DFT results

KIn$_4$ in I4/mmm, #139, Cs$_{\mathrm{K}}$, substituted fraction x = 1/5 by GGA-PBE => lattice constant a 4.984 Å, lattice constant c 12.96 Å, mean distance from the doped site to its 16 nearest neighbours 3.967 Å, change in volume per atom 1.548 %
In$_2$Si$_2$O$_7$ in C2/m, #12, N$_{\mathrm{O}}$ (site 2 of 3), with 14.3% nitrogen by DFT-LDA => lattice constant a 6.595 Å, lattice constant b 8.612 Å, lattice constant c 4.753 Å, mean distance from the doped site to its 2 nearest neighbours 1.664 Å, change in volume per atom 1.857 %
ZnPb in Pm$\bar{3}$m, #221, Mg$_{\mathrm{Zn}}$, substituted fraction x = 1/16 by r²SCAN => lattice constant a 3.618 Å, mean distance from the doped site to its 8 nearest neighbours 3.244 Å, change in volume per atom 0.637 %
K4PbO4 in P-1 by GGA-PBEsol => lattice constant a 6.551 Å, lattice constant b 6.571 Å, lattice constant c 9.897 Å, density 3.807 g/cm³, mean distance to the nearest neighbour 2.343 Å, mean distance from Pb to its 4 nearest neighbours 2.092 Å; vs observed: a = 6.586, b = 6.584, c = 9.866 Å (diffraction, on the paper's own axes)
MnP$_2$GeSe$_6$ in C2, #5 by rev-vdW-DF2 => lattice constant a 6.471 Å, lattice constant b 11.24 Å, lattice constant c 7.021 Å, density 4.518 g/cm³, mean distance to the nearest neighbour 2.337 Å, β of the conventional cell 107.3 °
SnSi$_5$ in P3m1, #156 by GGA-PBEsol => lattice constant a 3.972 Å, lattice constant c 9.745 Å
IrNiSi$_2$ in Pmn2$_1$, #31, Pt$_{\mathrm{Ni}}$, with 12.5% platinum by GGA-PBE => lattice constant a 3.477 Å, lattice constant b 5.299 Å, lattice constant c 5.952 Å, mean distance from the doped site to its 10 nearest neighbours 2.655 Å, change in volume per atom 1.266 %
α-LiSiNO by GGA-PBEsol => lattice constant a 5.197 Å, lattice constant b 6.358 Å, lattice constant c 4.752 Å, density 2.751 g/cm³, mean distance to the nearest neighbour 1.719 Å, shortest distance between two atoms 1.607 Å; vs observed: a = 5.199, b = 6.389, c = 4.74 Å (on the paper's own axes)
TlAlPAs in P3m1, #156 by GGA-PBE => lattice constant a 4.159 Å, lattice constant c 13.76 Å
Co$_4$Pt$_3$Pd in Cmmm, #65, Ni$_{\mathrm{Pt}}$ (next to 8 Co, 2 Pd and 2 Pt), with 8.33% nickel by GGA-PBEsol => lattice constant a 5.284 Å, lattice constant b 14.61 Å, lattice constant c 2.636 Å, mean distance from the doped site to its 12 nearest neighbours 2.566 Å, change in volume per atom -1.070 %
Na3SI in Pm-3m by GGA-PBE => lattice constant a 5.319 Å, density 2.515 g/cm³, mean distance to the nearest neighbour 2.880 Å, mean distance from Na to its 2 nearest neighbours 2.660 Å
MnCoCuAl in P4mm, #99 by GGA-PBE (remark: not the ground state) => lattice constant a 2.952 Å, lattice constant c 5.753 Å, density 6.772 g/cm³, mean distance to the nearest neighbour 2.513 Å, shortest distance between two atoms 2.491 Å